First-principles data

GaP in P63/mmc
functional: rVV10
volume: 25 Å³/atom
expt.: GaP (F-43m): volume = 20.24 Å³/atom (diffraction)

In3GaS6 in R3, -1.5% biaxial strain in the (0001) plane
functional: PBEsol+D3(BJ)
mean electron mass: 0.07 m_e

calcite-type NaNO3, at 8 GPa
functional: GW (G0W0 from PBEsol)
theoretical smallest direct gap: 7.359 eV

Ta10Ge3Si3 in Fmm2
functional: PET-OMat-S (machine-learned potential)
energy of formation: -0.4 eV/atom

Ga3AlP3Sb in P3m1
functional: MACE-MPA-0 (machine-learned potential)
elastic constant C44: 32.28 GPa
Poisson's ratio (Hill average): 0.285
Vickers hardness (empirical estimate): 5.184 GPa
longitudinal speed of sound in a polycrystal: 5.309 km/s
transverse speed of sound in a polycrystal: 2.911 km/s
elastic Debye temperature: 339.3 K

bcc Fe in Im-3m, +1.5% biaxial strain in the (111) plane
functional: LDA
density of states within about 0.2 eV of the Fermi level: 0.896 states/eV per atom
mean Fermi velocity: 4.148 10⁵ m/s
spin polarisation near the Fermi level: 43.20 %
largest spin moment on one atom: 2.237 μB
energy relative to the unstrained cell: 6.157 meV/atom
mean in-plane stress, positive in tension: 6.415 GPa
expt.: unstrained Fe (Im-3m): ordered moment = 2.18 μB (for Fe, net of 3d and 4s parts, neutron diffraction)

Nb2CIn MAX phase
functional: r2SCAN
density: 8.201 g/cm³
mean distance to the nearest neighbour: 2.401 Å
lattice constant a: 3.181 Å
lattice constant c: 14.45 Å
mean distance from the In site to its 12 nearest neighbours: 3.110 Å
expt.: density = 8.3 g/cm³ (theoretical density from lattice parameters), a = 3.17 Å (MAX phase)

thortveitite-type Cd2As2O7, +0.75% biaxial strain in the (001) plane
functional: LDA
volume: 13 Å³/atom
expt.: unstrained Cd2As2O7 (C2/m): volume = 13.55 Å³/atom (293 K, diffraction)

WMoS4, isolated sheet
functional: r2SCAN+rVV10
remark: without LO-TO splitting
top optical phonon: 462 cm-1

Ba2GaVO6 in Fm-3m
functional: PBE+U
lattice constant a: 7.982 Å

CsNdNi4As4 in C2/m
functional: MACE-MPA-0 (machine-learned potential)
bulk modulus: 56 GPa

B2Al3P2As3 in Imm2
functional: PBEsol
density: 3.591 g/cm³
mean distance to the nearest neighbour: 2.222 Å
lattice constant a: 3.643 Å
lattice constant b: 3.644 Å
lattice constant c: 27.12 Å
mean distance from the B site to its 4 nearest neighbours: 2.129 Å

Ag5PdSn2 in Pmm2
functional: PBEsol
theoretical band gap: 0.0 eV

ScInN2 in P4/mmm
functional: LDA
volume: 12 Å³/atom

Ba3Ti2PbO9 in Cmmm
functional: r2SCAN+rVV10
hole mass (harmonic mean over directions): 1.427 m_e

AgTaO3 in R-3c, +4.5% uniaxial strain along [1-100]
functional: r2SCAN+rVV10
theoretical smallest direct gap: 2.160 eV